* rhombohedral CdHgSeTe (R3m): PET-OMAD-S (machine-learned potential) heat of formation -0.31 eV atom⁻¹
* LaYTi2O6 (P4/mmm): GGA-PBE volume 12.0 Å³/atom
* tetragonal sodium lanthanum zirconium oxide NaLaZr₂O₆ (P4/mmm): GGA-PBE lowest zone-center optical phonon frequency (negative if imaginary) -94.00 cm^-1
* rhombohedral lithium bismuth oxide LiBiO₃ (R3c): MACE-MPA-0 (machine-learned potential) second-order elastic constant C44 53.48 GPa, Poisson's ratio ν_H in the Hill approximation 0.241, speed of sound (longitudinal, polycrystalline) 4.513 km/s, polycrystalline shear wave velocity 2.637 km/s, θ_D from elastic constants 379.1 K
* Ba3ZrSn2O9 (P4/mmm): GGA-PBEsol heat of formation -2.67 eV atom⁻¹
* B3 AlSb, -1.5% equibiaxial strain in (001): GGA-PBE volume 30.0 Å³/atom; vs measured: unstrained AlSb (F-43m): volume 28.86 Å³/atom (diffraction)
* rhombohedral sodium tin arsenide NaSn₂As₂ (R3̄m), -0.5% equibiaxial strain in (0001): PET-OMat-S (machine-learned potential) volume 26.7 Å³/atom; vs measured: unstrained NaSn2As2 (R-3m): volume 25.55 Å³/atom (diffraction)
* In4Se3S (P-6m2): PBE+D3(BJ) heat of formation -0.51 eV atom⁻¹